At the HSE06 level, a (010)-oriented surface of Bi₃PS₃ (#11) (slab thickness = 6.1 Å) shows a theoretical Eg of 0.0 eV.
At the PBEsol level, ZrTiO4 (Pmma) shows a theoretical Eg of 1.9 eV. In experiments on ZrTiO4 (alloy, Pbcn), the band gap is 3.65 eV (diffuse reflectance at room temperature).
At the HSE06 level, a (100)-oriented surface of Rb₂NaMnF₆ (#139) (slab thickness = 5.9 Å) shows a theoretical Eg of 4.2 eV.
According to HSE03, Ta₅Rh₄Pd (#123) has a theoretical Eg of 0.0 eV.
At the WC level, ZrNi2Si2 (P4/nmm) shows a theoretical Eg of 0.0 eV.
At the HSE06 level, a slab model of the (010) surface of CaPtGa₂ (ca. 10 Å thick, outermost calcium exchanged for barium) shows a theoretical Eg of 0.0 eV.
At the HSE12 level, the (010) surface of Sc2Zr2O7 (C2/m) (8.9 Å film) shows a theoretical Eg of 5.9 eV.
According to PBEsol+DMFT, a (010)-oriented surface of MnFe₅Al₆ (#65) (slab thickness = 12.1 Å) has a theoretical Eg of 0.0 eV.
According to r2SCAN, a (010)-oriented surface of CdHg₄SeTe₄ (#44) (slab thickness = 4.6 Å) has a theoretical Eg of 1.2 eV.
At the r2SCAN+SOC level, a (110)-oriented surface of Mg₄Rh₅Zn (#123) (slab thickness = 4.3 Å) shows a theoretical Eg of 0.0 eV.
According to HSE03+SOC, the (100) surface of Na3Tl2Br5 (C2/m) (6.3 Å film) has a theoretical Eg of 3.6 eV.
At the r2SCAN level, Ba₄Au₂O (#139) shows a theoretical Eg of 0.0 eV.
According to HSE12, a slab model of the (0001) surface of TaNi₃ (ca. 13 Å thick, outermost nickel exchanged for copper) has a theoretical Eg of 0.0 eV.
According to HSE06, a (0001)-oriented surface of Fe₃Pt (#166) (slab thickness = 5.2 Å) has a theoretical Eg of 0.0 eV.
At the HSE06 level, a (100)-oriented surface of Mg₅In₂Ga (#139) (slab thickness = 6.7 Å) shows a theoretical Eg of 0.0 eV.
According to HSE06, a slab model of the (110) surface of Sr₂Sn₂Bi (thickness ≈ 9 Å, indices referred to the ordered cell, Ge substituted for the outermost Sn) has a theoretical Eg of 0.0 eV.